Relaxed structures from a DFT study of Pd on Sc's site in Sc2O3 (Ia-3)

They can include metastable forms and reference structures, such as a clean host or a free molecule. Learned potentials proposed many of the starting structures, and made any amorphous part.

A periodic cell (O48PdSc31, charge +2, net moment 1 μB), relaxed in HSE06:
80
Lattice="0 0 -9.8336 0 9.8336 0 9.8336 0 0" pbc="T T T"
Sc 2.457 2.818 -9.807
O 8.501 8.595 -8.977
O 3.528 1.299 -8.9
O 6.306 3.623 -8.899
O 1.379 6.229 -8.896
O 8.963 1.321 -8.6
O 5.852 6.318 -8.558
O 6.22 0.942 -8.451
O 0.929 3.538 -8.541
O 8.533 5.896 -8.455
O 3.93 8.45 -8.548
O 1.23 8.968 -8.518
O 3.614 3.974 -8.445
Sc 4.925 2.469 -7.723
Sc 9.829 7.364 -7.739
Sc 2.807 0.031 -7.371
Sc 2.103 4.933 -7.37
Sc 7.021 4.925 -7.38
Sc 7.723 9.832 -7.37
Sc 0.022 2.468 -7.021
Sc 4.897 7.373 -7.034
O 1.289 0.939 -6.3
O 8.544 3.973 -6.322
O 3.616 5.86 -6.309
O 6.201 8.893 -6.322
O 3.964 1.393 -6.215
O 5.853 3.53 -6.212
O 0.929 6.316 -6.215
O 8.881 8.445 -6.236
O 8.442 1.289 -5.901
O 1.384 3.623 -5.865
O 6.296 6.208 -5.868
O 3.507 8.552 -5.866
Sc 4.908 0 -4.923
Sc 9.826 -0.001 -4.922
Sc 2.459 2.114 -4.904
Sc 7.366 2.803 -4.933
Sc 4.908 4.917 -4.922
Sc 9.825 4.916 -4.921
Sc 2.449 7.029 -4.913
Sc 7.356 7.719 -4.938
O 6.309 1.281 -3.977
O 3.522 3.625 -3.976
O 8.432 6.21 -3.98
O 1.376 8.543 -3.943
O 0.932 1.388 -3.607
O 8.885 3.516 -3.629
O 3.962 6.303 -3.631
O 5.849 8.441 -3.629
O 3.616 0.939 -3.523
O 6.2 3.971 -3.535
O 1.272 5.862 -3.521
O 8.527 8.895 -3.544
Sc 4.918 2.459 -2.809
Sc 9.793 7.366 -2.823
Sc 2.092 0.004 -2.475
Sc 2.793 4.905 -2.464
Sc 7.713 4.901 -2.474
Sc 7.008 9.802 -2.473
Sc 9.82 2.47 -2.105
Sc 4.891 7.364 -2.12
O 1.281 3.937 -1.388
O 6.2 5.858 -1.399
O 3.596 8.891 -1.394
O 8.585 0.863 -1.327
O 5.886 1.383 -1.295
O 3.964 3.516 -1.285
O 8.887 6.296 -1.304
O 0.855 8.511 -1.244
O 1.313 1.236 -0.866
O 8.435 3.604 -0.949
O 3.509 6.208 -0.946
O 6.288 8.534 -0.943
Sc 4.906 -0.001 -0.006
Sc 7.356 2.101 -0.001
Sc 4.908 4.917 -0.004
Sc 9.823 4.916 -0.005
Sc 7.358 7.013 -0.038
Sc 2.461 7.731 -0.01
Pd 9.824 9.832 -0.005

A periodic cell (O48PdSc31, charge +1), relaxed in HSE06:
80
Lattice="0 0 -9.8336 0 9.8336 0 9.8336 0 0" pbc="T T T"
Pd 9.822 0.003 -9.832
Sc 7.358 2.097 -9.827
Sc 2.454 2.819 -9.801
O 8.503 8.587 -8.961
O 3.531 1.3 -8.897
O 6.306 3.626 -8.893
O 1.379 6.231 -8.89
O 8.951 1.324 -8.584
O 5.849 6.32 -8.551
O 0.926 3.543 -8.536
O 3.931 8.451 -8.54
O 1.238 8.963 -8.513
O 6.218 0.944 -8.445
O 3.614 3.979 -8.442
O 8.532 5.893 -8.449
Sc 4.919 2.468 -7.722
Sc 9.829 7.369 -7.739
Sc 2.807 0.034 -7.368
Sc 2.099 4.93 -7.367
Sc 7.015 4.93 -7.374
Sc 7.729 9.829 -7.368
Sc 0.023 2.468 -7.016
Sc 4.897 7.376 -7.024
O 1.288 0.938 -6.292
O 8.54 3.976 -6.316
O 3.612 5.864 -6.301
O 6.199 8.896 -6.316
O 3.966 1.393 -6.209
O 5.853 3.534 -6.21
O 0.93 6.318 -6.208
O 8.882 8.448 -6.228
O 8.442 1.293 -5.891
O 1.382 3.626 -5.855
O 6.291 6.212 -5.862
O 3.506 8.553 -5.859
Sc 4.907 0.002 -4.916
Sc 9.825 0.001 -4.915
Sc 2.455 2.112 -4.903
Sc 7.365 2.809 -4.927
Sc 4.907 4.918 -4.918
Sc 9.825 4.919 -4.916
Sc 2.449 7.026 -4.905
Sc 7.359 7.725 -4.93
O 6.309 1.283 -3.974
O 3.524 3.624 -3.969
O 8.431 6.211 -3.976
O 1.374 8.543 -3.941
O 0.933 1.391 -3.604
O 8.884 3.519 -3.624
O 3.962 6.301 -3.622
O 5.848 8.444 -3.624
O 3.616 0.942 -3.517
O 6.201 3.974 -3.533
O 1.273 5.861 -3.515
O 8.525 8.898 -3.54
Sc 4.92 2.46 -2.808
Sc 9.793 7.369 -2.818
Sc 2.084 0.009 -2.467
Sc 2.797 4.908 -2.458
Sc 7.714 4.906 -2.464
Sc 7.007 9.803 -2.464
Sc 9.817 2.467 -2.094
Sc 4.895 7.371 -2.11
O 1.282 3.943 -1.382
O 6.2 5.859 -1.391
O 3.594 8.893 -1.388
O 8.576 0.875 -1.321
O 5.881 1.384 -1.29
O 3.964 3.517 -1.282
O 8.887 6.296 -1.298
O 0.863 8.515 -1.247
O 1.312 1.249 -0.872
O 8.436 3.606 -0.941
O 3.509 6.21 -0.939
O 6.284 8.537 -0.935
Sc 4.906 0.001 0
Sc 4.908 4.917 0
Sc 9.824 4.919 0
Sc 7.36 7.017 -0.031
Sc 2.456 7.74 -0.007

A periodic cell (O48PdSc31, net moment 1 μB), relaxed in HSE06:
80
Lattice="0 0 -9.8336 0 9.8336 0 9.8336 0 0" pbc="T T T"
Sc 2.441 2.807 -9.816
Sc 4.908 4.919 -9.832
Sc 9.823 4.918 -9.832
Sc 2.454 7.736 -9.798
O 3.518 1.291 -8.891
O 6.297 3.625 -8.899
O 1.386 6.185 -8.895
O 8.49 8.563 -8.922
O 8.912 1.358 -8.592
O 6.215 0.945 -8.455
O 0.929 3.526 -8.538
O 5.855 6.31 -8.545
O 3.999 8.449 -8.538
O 3.615 3.971 -8.443
O 8.531 5.874 -8.45
O 1.351 8.803 -8.344
Sc 4.917 2.457 -7.729
Sc 0.016 7.371 -7.722
Sc 2.1 4.915 -7.371
Sc 7.018 4.921 -7.384
Sc 2.811 9.829 -7.363
Sc 7.737 9.831 -7.391
Sc 0.01 2.456 -7.028
Sc 4.914 7.376 -7.018
O 1.287 0.944 -6.296
O 8.539 3.974 -6.317
O 3.616 5.859 -6.302
O 6.207 8.9 -6.315
O 3.973 1.395 -6.201
O 5.85 3.534 -6.213
O 0.935 6.299 -6.199
O 8.883 8.447 -6.214
O 8.44 1.293 -5.883
O 1.377 3.62 -5.856
O 6.3 6.208 -5.858
O 3.527 8.54 -5.843
Sc 4.908 0.002 -4.917
Sc 9.824 0.001 -4.915
Sc 2.449 2.106 -4.908
Sc 7.365 2.813 -4.927
Sc 4.908 4.919 -4.917
Sc 9.824 4.918 -4.915
Sc 2.449 7.023 -4.907
Sc 7.364 7.732 -4.923
O 6.288 1.297 -3.989
O 3.516 3.629 -3.974
O 8.436 6.217 -3.977
O 1.376 8.543 -3.949
O 0.93 1.391 -3.618
O 8.878 3.537 -3.634
O 3.963 6.303 -3.619
O 5.84 8.442 -3.632
O 3.607 0.938 -3.518
O 6.198 3.978 -3.53
O 1.275 5.864 -3.515
O 8.527 8.894 -3.536
Sc 4.901 2.46 -2.814
Sc 9.803 7.382 -2.805
Sc 7.003 0.008 -2.469
Sc 7.715 4.923 -2.462
Sc 2.077 0.008 -2.442
Sc 2.795 4.915 -2.449
Sc 9.797 2.466 -2.11
Sc 4.899 7.38 -2.103
O 8.463 1.034 -1.488
O 1.282 3.964 -1.381
O 6.198 5.865 -1.39
O 3.598 8.892 -1.379
O 5.816 1.388 -1.293
O 3.96 3.528 -1.287
O 8.885 6.311 -1.295
O 0.903 8.479 -1.241
O 1.323 1.274 -0.91
O 8.427 3.652 -0.937
O 3.517 6.211 -0.934
O 6.296 8.546 -0.941
Sc 4.906 0.001 0
Pd 9.824 0.001 0.001
Sc 7.361 2.101 -0.034
Sc 7.373 7.029 -0.017

A periodic cell (O48PdSc31, charge -1, net moment 2 μB), relaxed in HSE06 with forces of up to 0.10 eV/Å left:
80
Lattice="0 0 -9.8336 0 9.8336 0 9.8336 0 0" pbc="T T T"
Sc 7.379 7.025 -9.827
Sc 2.448 7.727 -9.826
O 3.519 1.291 -8.89
O 6.294 3.623 -8.9
O 1.387 6.186 -8.898
O 8.359 8.492 -8.802
O 8.799 1.472 -8.495
O 0.945 3.52 -8.546
O 5.852 6.296 -8.539
O 4.004 8.448 -8.542
O 6.184 0.937 -8.449
O 3.627 3.977 -8.446
O 8.538 5.829 -8.45
O 1.34 8.799 -8.363
Sc 4.914 2.452 -7.734
Sc 9.822 7.383 -7.731
Sc 7.727 0.01 -7.387
Sc 2.1 4.913 -7.384
Sc 7.019 4.907 -7.384
Sc 2.805 9.823 -7.383
Sc 9.821 2.455 -7.031
Sc 4.923 7.38 -7.022
O 1.289 0.947 -6.316
O 8.536 3.981 -6.297
O 3.625 5.854 -6.31
O 6.208 8.897 -6.3
O 3.975 1.39 -6.208
O 5.854 3.526 -6.209
O 0.935 6.296 -6.211
O 8.895 8.445 -6.188
O 1.389 3.627 -5.859
O 6.307 6.207 -5.858
O 3.537 8.538 -5.855
O 8.449 1.294 -5.831
Sc -0.001 -0.001 -4.918
Sc 4.916 0 -4.92
Sc 2.451 2.101 -4.921
Sc 7.379 2.811 -4.912
Sc -0.001 4.916 -4.919
Sc 4.916 4.917 -4.92
Sc 2.452 7.021 -4.928
Sc 7.379 7.733 -4.916
O 6.295 1.295 -3.983
O 3.526 3.627 -3.98
O 8.442 6.206 -3.981
O 1.384 8.538 -4.007
O 0.936 1.388 -3.65
O 8.895 3.537 -3.627
O 3.976 6.306 -3.628
O 5.854 8.444 -3.63
O 3.623 0.936 -3.54
O 6.206 3.978 -3.528
O 1.296 5.854 -3.541
O 8.541 8.887 -3.522
Sc 4.908 2.452 -2.815
Sc 0.009 7.379 -2.809
Sc 7.026 0.01 -2.456
Sc 2.81 4.924 -2.455
Sc 7.732 4.921 -2.455
Sc 2.104 9.825 -2.453
Sc 0.009 2.45 -2.108
Sc 4.92 7.381 -2.104
O 8.491 1.033 -1.475
O 1.292 4.005 -1.387
O 6.204 5.855 -1.393
O 3.646 8.895 -1.391
O 5.827 1.385 -1.296
O 3.98 3.538 -1.299
O 8.888 6.314 -1.293
O 1.033 8.36 -1.344
O 1.472 1.34 -1.036
O 8.444 3.647 -0.941
O 3.536 6.209 -0.939
O 6.312 8.542 -0.947
Sc 4.915 -0.001 -0.003
Pd 9.832 -0.001 -0.003
Sc 7.384 2.106 -0.012
Sc 2.452 2.806 -0.013
Sc 4.916 4.917 -0.002
Sc 9.831 4.916 -0.002

A periodic cell (O48PdSc31, charge -2, net moment 1 μB), relaxed in HSE06 with forces of up to 0.19 eV/Å left:
80
Lattice="0 0 -9.8336 0 9.8336 0 9.8336 0 0" pbc="T T T"
Sc 7.386 7.04 -9.821
Sc 2.455 7.708 -9.831
O 3.504 1.291 -8.887
O 6.264 3.632 -8.904
O 1.386 6.171 -8.902
O 8.304 8.497 -8.759
O 0.945 3.517 -8.545
O 8.535 5.825 -8.453
O 5.853 6.293 -8.539
O 4.025 8.449 -8.538
O 6.137 0.923 -8.449
O 3.617 3.975 -8.449
O 8.591 1.699 -8.347
O 1.371 8.755 -8.346
Sc 4.9 2.448 -7.737
Sc 9.812 7.407 -7.74
Sc 7.719 0.058 -7.395
Sc 2.092 4.911 -7.391
Sc 7.017 4.897 -7.389
Sc 2.794 9.814 -7.393
Sc 9.797 2.474 -7.014
Sc 4.935 7.388 -7.027
O 1.282 0.952 -6.326
O 8.524 4.006 -6.268
O 3.626 5.853 -6.318
O 6.211 8.907 -6.292
O 3.969 1.392 -6.206
O 5.849 3.524 -6.209
O 0.928 6.296 -6.224
O 8.894 8.455 -6.187
O 1.39 3.636 -5.852
O 6.307 6.209 -5.86
O 3.548 8.533 -5.86
O 8.452 1.297 -5.766
Sc 4.914 0.001 -4.922
Sc 9.83 0 -4.92
Sc 2.44 2.093 -4.921
Sc 7.38 2.815 -4.896
Sc 4.914 4.917 -4.922
Sc 9.83 4.918 -4.921
Sc 2.446 7.019 -4.947
Sc 7.387 7.741 -4.921
O 1.378 8.537 -4.074
O 6.279 1.301 -3.982
O 3.522 3.625 -3.982
O 8.434 6.198 -3.989
O 0.932 1.381 -3.655
O 3.616 0.927 -3.55
O 8.897 3.539 -3.618
O 1.302 5.831 -3.571
O 3.977 6.308 -3.633
O 5.856 8.443 -3.636
O 6.199 3.981 -3.524
O 8.543 8.884 -3.516
Sc 4.893 2.443 -2.815
Sc 0.028 7.363 -2.828
Sc 2.806 4.934 -2.453
Sc 7.031 0.02 -2.448
Sc 7.733 4.923 -2.45
Sc 2.105 9.779 -2.448
Sc 0.013 2.427 -2.101
Sc 4.927 7.386 -2.105
O 8.454 1.079 -1.495
O 1.231 8.14 -1.493
O 1.289 4.009 -1.387
O 6.206 5.858 -1.392
O 3.687 8.909 -1.396
O 5.799 1.384 -1.302
O 3.973 3.542 -1.303
O 8.882 6.317 -1.297
O 1.518 1.338 -1.081
O 6.321 8.542 -0.955
O 8.44 3.662 -0.94
O 3.561 6.199 -0.938
Sc 4.912 -0.001 -0.005
Sc 7.371 2.127 -0.011
Sc 2.439 2.792 -0.022
Sc 4.914 4.916 -0.003
Sc 9.828 4.917 -0.003
Pd 9.825 9.832 -0.004

A periodic cell (O48PdSc31, charge -3), relaxed in HSE06:
80
Lattice="0 0 -9.8336 0 9.8336 0 9.8336 0 0" pbc="T T T"
Sc 4.914 0.02 -9.831
Sc 4.947 4.929 -9.83
Sc 7.418 7.06 -9.829
Sc 2.489 7.697 -9.741
O 3.522 1.308 -8.864
O 6.301 3.633 -8.889
O 1.405 6.152 -8.876
O 8.276 8.45 -8.709
O 0.965 3.517 -8.538
O 8.546 5.809 -8.456
O 5.864 6.3 -8.528
O 4.076 8.472 -8.51
O 6.17 0.95 -8.443
O 8.719 1.577 -8.441
O 3.653 3.999 -8.426
O 1.432 8.703 -8.251
Sc 4.915 2.458 -7.724
Sc 9.823 7.428 -7.74
Sc 7.749 0.044 -7.421
Sc 2.099 4.91 -7.37
Sc 7.03 4.913 -7.387
Sc 2.804 9.819 -7.377
Sc 9.806 2.459 -7.041
Sc 4.947 7.394 -7.007
O 1.293 0.966 -6.328
O 8.532 3.998 -6.278
O 3.628 5.862 -6.298
O 6.215 8.914 -6.289
O 3.987 1.405 -6.193
O 5.857 3.534 -6.195
O 0.928 6.294 -6.208
O 8.913 8.464 -6.192
O 6.307 6.205 -5.855
O 8.45 1.318 -5.802
O 1.392 3.639 -5.846
O 3.55 8.539 -5.836
Sc 4.911 0.009 -4.909
Sc 9.827 0.018 -4.927
Sc 2.444 2.101 -4.915
Sc 7.389 2.822 -4.887
Sc 0.004 4.928 -4.909
Sc 4.917 4.923 -4.906
Sc 2.431 7.027 -4.931
Sc 7.384 7.756 -4.942
O 6.273 1.312 -3.984
O 3.52 3.637 -3.971
O 8.433 6.217 -3.982
O 1.352 8.543 -4.04
O 0.928 1.412 -3.686
O 8.91 3.553 -3.611
O 1.304 5.846 -3.563
O 3.975 6.32 -3.617
O 5.833 8.442 -3.63
O 8.474 8.922 -3.63
O 3.61 0.926 -3.547
O 6.203 3.982 -3.515
Sc 4.884 2.442 -2.806
Sc 9.802 7.421 -2.812
Sc 7.018 9.831 -2.454
Sc 7.751 4.916 -2.438
Sc 2.813 4.963 -2.438
Sc 2.085 9.783 -2.405
Sc 0.07 2.424 -2.095
Sc 4.923 7.397 -2.082
O 8.385 1.185 -1.584
O 1.308 4.06 -1.376
O 6.219 5.863 -1.394
O 1.268 8.034 -1.408
O 3.68 8.914 -1.362
O 5.785 1.388 -1.293
O 4.006 3.576 -1.297
O 8.887 6.285 -1.301
O 1.667 1.455 -1.153
Pd 9.582 9.404 -0.956
O 8.464 3.67 -0.918
O 3.586 6.211 -0.907
O 6.3 8.547 -0.943
Sc 7.406 2.12 0
Sc 2.477 2.829 -0.018
Sc 0.009 4.924 0.001

A periodic cell (O48PdSc31, charge +3), relaxed in HSE06 with forces of up to 0.15 eV/Å left:
80
Lattice="0 0 -9.8336 0 9.8336 0 9.8336 0 0" pbc="T T T"
Sc 7.367 2.106 -9.832
Sc 2.462 2.814 -9.805
O 8.505 8.601 -8.978
O 3.534 1.299 -8.895
O 6.316 3.622 -8.893
O 1.389 6.228 -8.894
O 8.975 1.323 -8.604
O 5.864 6.319 -8.557
O 0.94 3.536 -8.54
O 8.542 5.898 -8.451
O 3.933 8.448 -8.547
O 1.235 8.973 -8.508
O 6.227 0.941 -8.448
O 3.623 3.971 -8.44
Sc 4.933 2.468 -7.717
Sc 0.002 7.365 -7.734
Sc 2.813 0.035 -7.37
Sc 2.114 4.933 -7.368
Sc 7.035 4.923 -7.377
Sc 7.728 9.831 -7.369
Sc 0.031 2.466 -7.024
Sc 4.907 7.374 -7.038
O 1.295 0.941 -6.298
O 8.554 3.968 -6.32
O 3.627 5.861 -6.311
O 6.208 8.892 -6.321
O 3.971 1.397 -6.208
O 5.861 3.525 -6.205
O 0.94 6.319 -6.213
O 8.891 8.444 -6.232
O 8.448 1.289 -5.901
O 1.394 3.625 -5.864
O 6.309 6.205 -5.866
O 3.513 8.554 -5.867
Sc 4.916 0 -4.92
Sc 2.467 2.118 -4.901
Sc 7.374 2.797 -4.928
Sc 4.916 4.918 -4.92
Sc 9.832 4.917 -4.92
Sc 2.457 7.035 -4.911
Sc 7.364 7.717 -4.937
Sc 9.832 9.832 -4.918
O 6.317 1.279 -3.971
O 3.524 3.629 -3.972
O 8.435 6.208 -3.975
O 1.385 8.544 -3.938
O 0.94 1.389 -3.606
O 8.892 3.515 -3.626
O 3.97 6.308 -3.632
O 5.861 8.438 -3.629
O 3.622 0.941 -3.518
O 6.202 3.972 -3.527
O 1.277 5.864 -3.519
O 8.535 8.892 -3.538
Sc 4.923 2.458 -2.799
Sc 9.8 7.367 -2.818
Sc 2.103 0.003 -2.468
Sc 2.794 4.909 -2.461
Sc 7.716 4.9 -2.471
Sc 7.019 9.802 -2.467
Sc 9.829 2.467 -2.106
Sc 4.899 7.365 -2.121
O 1.287 3.936 -1.388
O 6.206 5.86 -1.399
O 3.605 8.892 -1.392
O 8.6 0.858 -1.326
O 5.897 1.385 -1.29
O 3.968 3.517 -1.281
O 8.892 6.297 -1.3
O 0.858 8.506 -1.238
O 1.324 1.232 -0.86
O 8.442 3.606 -0.946
O 3.516 6.21 -0.945
O 6.297 8.536 -0.944
Sc 4.915 0 -0.003
Sc 4.916 4.917 -0.001
Sc 9.832 4.917 -0.002
Sc 7.368 7.018 -0.036
Sc 2.465 7.728 -0.007
Pd 0.002 9.829 -0.003

A periodic cell (O48PdSc31, charge +3, net moment 2 μB), relaxed in HSE06 with forces of up to 0.15 eV/Å left:
80
Lattice="0 0 -9.8336 0 9.8336 0 9.8336 0 0" pbc="T T T"
Sc 7.405 2.104 -9.818
Sc 2.458 2.807 -9.806
Sc 9.827 4.909 -9.819
Sc 4.909 9.806 -9.83
O 8.537 8.578 -8.977
O 3.559 1.295 -8.9
O 6.315 3.59 -8.886
O 1.387 6.226 -8.894
O 8.976 1.337 -8.593
O 5.848 6.293 -8.57
O 3.922 8.444 -8.56
O 0.95 3.539 -8.52
O 3.628 3.977 -8.473
O 8.536 5.893 -8.454
O 1.246 8.956 -8.512
O 6.222 0.878 -8.359
Sc 4.909 2.481 -7.706
Sc 0.01 7.345 -7.739
Sc 2.812 0.026 -7.384
Sc 7.849 0.011 -7.41
Sc 2.117 4.928 -7.383
Sc 7.035 4.928 -7.401
Sc 4.83 7.331 -7.09
Sc 0.035 2.472 -7.017
O 6.132 9.013 -6.51
O 1.279 0.915 -6.3
O 8.559 3.976 -6.316
O 3.629 5.848 -6.3
O 3.962 1.387 -6.199
O 5.858 3.58 -6.203
O 0.94 6.308 -6.203
O 8.824 8.421 -6.22
O 8.463 1.294 -5.893
O 6.288 6.302 -5.893
O 3.527 8.551 -5.863
O 1.431 3.624 -5.825
Sc 4.869 0.035 -4.879
Sc 2.401 2.036 -4.942
Sc 7.377 2.801 -4.938
Sc 0.005 4.905 -4.908
Sc 4.979 4.999 -4.932
Sc 2.451 7.035 -4.906
Sc 7.447 7.657 -4.858
Sc 9.825 9.821 -4.9
O 6.33 1.265 -3.956
O 3.368 3.685 -4.032
O 8.439 6.187 -3.962
O 1.395 8.546 -3.934
O 5.872 8.438 -3.7
O 0.924 1.367 -3.61
O 8.87 3.513 -3.623
O 3.963 6.295 -3.622
O 3.635 1.039 -3.503
O 6.156 3.959 -3.531
O 1.275 5.871 -3.508
O 8.554 8.868 -3.521
Sc 9.819 7.362 -2.786
Sc 5.024 2.404 -2.725
Sc 7.051 9.78 -2.46
Sc 2.091 0.011 -2.449
Sc 7.714 4.887 -2.446
Sc 2.759 4.981 -2.391
Sc 9.826 2.467 -2.101
Sc 4.91 7.369 -2.127
O 3.955 3.524 -1.366
O 1.28 3.95 -1.366
O 6.208 5.856 -1.404
O 3.616 8.901 -1.408
O 8.595 0.871 -1.326
O 5.92 1.376 -1.255
O 8.894 6.272 -1.296
O 0.881 8.518 -1.251
O 6.294 8.531 -0.965
O 1.328 1.252 -0.882
O 8.435 3.59 -0.937
O 3.526 6.224 -0.934
Pd 0.015 0.001 -0.008
Sc 4.929 4.909 -0.017
Sc 7.373 7.016 -0.042
Sc 2.453 7.739 -0.011

A periodic cell (O48PdSc31, charge +3), relaxed in DD-RSH-CAM:
80
Lattice="0 0 -9.8336 0 9.8336 0 9.8336 0 0" pbc="T T T"
Sc 7.37 2.102 -9.831
Sc 2.461 2.809 -9.801
O 8.518 8.598 -8.976
O 3.54 1.297 -8.89
O 6.314 3.623 -8.886
O 1.384 6.232 -8.893
O 8.971 1.315 -8.6
O 5.865 6.314 -8.557
O 6.23 0.942 -8.45
O 0.943 3.542 -8.538
O 8.541 5.903 -8.458
O 3.93 8.455 -8.544
O 1.233 8.972 -8.522
O 3.624 3.971 -8.44
Sc 4.932 2.466 -7.718
Sc 0.006 7.371 -7.733
Sc 2.805 0.032 -7.373
Sc 2.114 4.934 -7.37
Sc 7.04 4.928 -7.378
Sc 7.731 9.827 -7.374
Sc 0.033 2.462 -7.026
Sc 4.904 7.375 -7.043
O 1.296 0.945 -6.293
O 8.553 3.967 -6.317
O 3.626 5.865 -6.305
O 6.209 8.885 -6.317
O 3.969 1.393 -6.211
O 5.866 3.53 -6.209
O 0.947 6.314 -6.212
O 8.889 8.448 -6.235
O 8.453 1.291 -5.906
O 1.395 3.626 -5.866
O 6.303 6.207 -5.87
O 3.518 8.552 -5.869
Sc -0.001 0 -4.92
Sc 4.915 0 -4.919
Sc 2.464 2.116 -4.903
Sc 7.376 2.795 -4.931
Sc 4.915 4.916 -4.919
Sc 9.832 4.917 -4.919
Sc 2.455 7.039 -4.908
Sc 7.367 7.717 -4.936
O 6.313 1.281 -3.97
O 3.528 3.626 -3.969
O 8.437 6.208 -3.972
O 1.377 8.542 -3.932
O 0.942 1.385 -3.603
O 8.884 3.518 -3.626
O 3.965 6.303 -3.631
O 5.862 8.439 -3.629
O 3.622 0.949 -3.521
O 6.206 3.969 -3.532
O 1.279 5.866 -3.522
O 8.536 8.888 -3.546
Sc 4.926 2.458 -2.797
Sc 9.799 7.371 -2.811
Sc 2.101 0.005 -2.465
Sc 2.792 4.906 -2.46
Sc 7.718 4.899 -2.468
Sc 7.025 9.799 -2.466
Sc 9.826 2.463 -2.104
Sc 4.898 7.367 -2.121
O 1.292 3.929 -1.381
O 6.207 5.862 -1.398
O 3.601 8.891 -1.388
O 8.596 0.861 -1.319
O 5.902 1.378 -1.296
O 3.966 3.518 -1.282
O 8.888 6.292 -1.3
O 0.86 8.519 -1.237
O 3.518 6.211 -0.952
O 1.315 1.235 -0.863
O 8.447 3.601 -0.945
O 6.291 8.534 -0.949
Sc 4.916 -0.001 -0.002
Pd 9.831 0.002 -0.003
Sc -0.001 4.916 -0.003
Sc 4.915 4.916 -0.003
Sc 7.371 7.024 -0.037
Sc 2.461 7.73 -0.008

A periodic cell (O48PdSc31, charge +3, net moment 2 μB), relaxed in DD-RSH-CAM with forces of up to 0.25 eV/Å left:
80
Lattice="0 0 -9.8336 0 9.8336 0 9.8336 0 0" pbc="T T T"
Sc 2.464 2.807 -9.804
Sc -0.001 4.909 -9.81
Sc 2.469 7.746 -9.828
Pd 0.042 9.802 -9.831
Sc 4.928 9.818 -9.803
Sc 7.312 2.186 -9.712
O 8.55 8.576 -8.976
O 3.558 1.305 -8.906
O 6.295 3.644 -8.875
O 1.38 6.237 -8.886
O 8.938 1.314 -8.638
O 5.861 6.314 -8.552
O 0.949 3.542 -8.525
O 3.62 3.979 -8.479
O 8.538 5.887 -8.46
O 3.936 8.468 -8.538
O 1.235 8.979 -8.528
O 6.217 0.971 -8.416
Sc 4.891 2.483 -7.695
Sc 9.832 7.349 -7.73
Sc 2.811 0.034 -7.387
Sc 2.124 4.931 -7.367
Sc 7.038 4.945 -7.372
Sc 7.735 9.819 -7.375
Sc 0.023 2.459 -7.036
Sc 4.903 7.392 -7.04
O 1.274 0.917 -6.298
O 8.552 3.961 -6.322
O 3.638 5.866 -6.287
O 6.205 8.896 -6.315
O 3.947 1.379 -6.219
O 5.859 3.562 -6.207
O 0.951 6.303 -6.211
O 8.878 8.44 -6.224
O 8.446 1.29 -5.918
O 6.307 6.228 -5.869
O 3.515 8.559 -5.866
O 1.413 3.612 -5.839
Sc 2.392 2.024 -4.956
Sc 4.913 0.007 -4.948
Sc 7.374 2.795 -4.946
Sc 9.827 4.925 -4.927
Sc 4.987 4.996 -4.946
Sc 2.455 7.034 -4.907
Sc 7.37 7.722 -4.943
Sc 9.812 9.815 -4.917
O 6.319 1.258 -3.967
O 3.338 3.698 -4.042
O 8.438 6.22 -3.97
O 1.376 8.541 -3.925
O 0.928 1.364 -3.611
O 8.879 3.535 -3.635
O 3.961 6.279 -3.612
O 5.834 8.432 -3.64
O 3.636 1.059 -3.507
O 6.153 3.942 -3.539
O 1.275 5.87 -3.517
O 8.53 8.912 -3.499
Sc 9.797 7.352 -2.804
Sc 5.05 2.389 -2.716
Sc 2.11 0.011 -2.46
Sc 7.712 4.895 -2.474
Sc 6.947 9.724 -2.515
Sc 2.766 5.007 -2.383
Sc 0.07 2.55 -2.152
Sc 4.9 7.358 -2.109
O 8.706 0.701 -1.435
O 3.966 3.533 -1.373
O 1.3 3.964 -1.364
O 6.213 5.848 -1.386
O 3.617 8.909 -1.387
O 6.013 1.375 -1.271
O 8.888 6.242 -1.302
O 0.895 8.506 -1.231
O 8.46 3.505 -0.963
O 1.315 1.246 -0.885
O 3.523 6.234 -0.919
O 6.277 8.52 -0.944
Sc 4.912 4.941 0
Sc 7.374 7.009 -0.039
